First-principles data

BiLiSr in No. 62, (101)-oriented surface | r2SCAN+rVV10 | surface energy σ: 0.73 J m⁻²
MoO$_{7}$SrW in No. 14 | r2SCAN | calculated band gap: 4.30 eV
MnS$_{2}$Zn in No. 33, (120)-oriented surface | r2SCAN | surface energy σ: 0.54 J m⁻²
MgMo$_{2}$O$_{7}$ (magnesium dimolybdate) in No. 14 | a calculation of effective masses (r2SCAN on HSE06's structure, without spin-orbit coupling) | absolute CBM offset between spin channels: 0.00 eV | interband spacing to the next-higher band at the electron band edge: 0.08 eV | smallest energy separation to the next band among states near the valence band maximum: 0.00 eV | minimum eigenvalue of the hole effective-mass tensor: 7.30 mₑ | magnitude of the exchange splitting of the valence band edge: 0.00 eV | VB1–VB2 splitting at the VBM: 0.05 eV
Ga3AsP3H3 in Cmc21, no spin | HSEsol | calculated minimum direct energy gap: 1.65 eV | density: 3.67 g cm⁻³
CCr$_{3}$N$_{2}$ in No. 123 | r2SCAN | incompressibility: 196 GPa
ZnGe2F6 in P-3, (10-13) surface | r2SCAN (remark: perhaps lowered by a distortion) | surface energy σ: 0.07 J m⁻²
V3MoN4 in P-6m2 | r2SCAN | V/N: 8.9 Å3/atom
Ti2GaGe3 in C2, spin-orbit: if heavy | r2SCAN | ρ(300 K) for 8 nm × 8 nm wire (r2SCAN, SOC-corrected where applicable): 26.7 μΩ-cm
Al$_{2}$TiO$_{5}$ (aluminium titanate) in No. 58 | HSE06 | calculated band gap: 5.67 eV
Ag$_{8}$Ba in No. 44 | PBEsol | E$_{f}$: -0.03 eV/atom
Ag$_{2}$As$_{3}$FeMg$_{2}$O$_{12}$ in No. 15, temperature: 300 | r2SCAN+U | r2SCAN+U BTE 4ph share of heat-carrying phonon scattering at T = 300 K: 12.2 % | phonon mean free path at 50% cumulative lattice thermal conductivity at 300 K (BTE, r2SCAN+U): 6.7 nm
BrCs$_{2}$NO$_{3}$ in No. 44 | rev-vdW-DF2 | net magnetic moment μ: 0.00 μB per atom
FeTaO$_{4}$ (iron orthotantalate) in No. 109 | r2SCAN+U | shear modulus: 104 GPa | Young's modulus E: 271 GPa
PdPtTe$_{2}$ in No. 164, spin-orbit: if heavy | derived from Eliashberg theory (on r2SCAN's linear response, with PBEsol's spin-orbit correction) | J$_{d}$ (clean limit): 24 MA/cm²
B$_{2}$GeMnO$_{6}$ in No. 148, temperature: 300 | Boltzmann equation in r2SCAN+U (remark: without scattering by spins) | κ$_{l}$,avg (300 K, phonon BTE, r2SCAN+U): 12.97 W/m·K | smallest principal value of the r2SCAN+U lattice thermal conductivity tensor at 300 K: 9.20 W/m·K | κ$_{L}$,max/κ$_{L}$,min at 300 K from the r²SCAN+U phonon BTE: 1.61
Ba$_{3}$Lu$_{2}$O$_{9}$Tm$_{2}$ in No. 146 | r2SCAN | E$_{f}$: -3.53 eV/atom
Cu$_{3}$FK$_{2}$S$_{2}$ in No. 166 | HSE06 | calculated band gap: 2.41 eV
ZrSe$_{2}$ (zirconium(IV) selenide) in No. 166, (0001)-oriented surface | r2SCAN+D4 | IP: 5.97 eV; vs lab value: ZrSe2 (P-3m1): ionisation energy = 6.12 eV (single crystal, (001) face, photoemission)
CoPt in Pmma | r2SCAN | site magnetic moment (max.): 2.24 μ_B | magnetic polarization J: 1.12 T | abs(P(E$_{F}$)): 61 % | energy change from FM to the most stable non-FM ordering: 64 meV per magnetic atom; vs lab value: CoPt (CuAuI type, P4/mmm): ordered moment = 1.6 μB (for Co, atomically ordered); CoPt (L1_0, P4/mmm): saturation magnetisation = 1.01 T
C$_{2}$HoTa in No. 166 | linear response in r2SCAN | electron-phonon coupling strength: 0.34
GeO$_{4}$V$_{2}$ in No. 227, temperature: 300, mass of: Ge, mass: 28.1 | Boltzmann equation in r2SCAN+U, with Ge's mass set to 28.1 (remark: without scattering by spins) | average lattice thermal conductivity at 300 K (BTE, r2SCAN+U) with the atomic mass of one element changed: 44.04 W/m·K | largest principal value of the r2SCAN+U BTE lattice thermal conductivity tensor at 300 K after mass substitution on one element: 44.04 W/m·K | lattice thermal conductivity along the least conductive direction at 300 K (BTE, r2SCAN+U, atomic mass of one element modified): 44.04 W/m·K | lattice thermal conductivity anisotropy ratio κ$_{max}$/κ$_{min}$ at 300 K (BTE, r2SCAN+U, one element's mass changed): 1.00 | average κ$_{L}$ without isotope scattering at 300 K (r2SCAN+U BTE, one element's mass changed): 44.30 W/m·K | lattice thermal conductivity along the a axis at 300 K from the Boltzmann transport equation using r²SCAN+U, with the mass of one element altered: 44.04 W/m·K
MoTc4BeSi2 in I4/mcm, (101) surface | r2SCAN | vacuum work function: 4.70 eV
Ba$_{2}$BiMgO$_{6}$ in No. 225 | r2SCAN | V/N: 14.5 Å3/atom
Bi$_{2}$NbRb$_{7}$Sb$_{2}$ in No. 4 | r2SCAN+rVV10 | density: 4.37 g cm⁻³ | formation energy with respect to competing phases: 37 meV per atom | cohesive energy per atom: 2.40 eV/atom
Ag2HgGeTeSe3 in Cm | r2SCAN+rVV10 | incompressibility: 38 GPa
Ag$_{2}$BaLiMg$_{2}$Sb$_{4}$Y in No. 11, (101)-oriented surface | r2SCAN | surface energy σ: 0.43 J m⁻²
NbO$_{3}$Sr in No. 74 | r2SCAN | transparency bandwidth above the lowest plasmon energy: 2.75 eV | hyperbolic bandwidth: 0.00 eV | C* value in CIELAB colour space: 84 | lightness index L*: 60 | a* (+ red, − green): 50 | colour coordinate b*: 67
B$_{8}$V$_{3}$ in No. 69, spin-orbit: if heavy | anisotropic Eliashberg theory in r2SCAN | T$_{c}$ (anisotropic Eliashberg, r2SCAN, any SOC correction included): 0.5 K
SnGeSeS in R3m | r2SCAN+rVV10 | E$_{f}$: -0.33 eV/atom
ClGaSe in No. 164 | HSE06+D3 | V/N: 25.5 Å3/atom
LiIn2Pb in P4/mmm | r2SCAN | shear modulus: 14 GPa | Young's modulus E: 37 GPa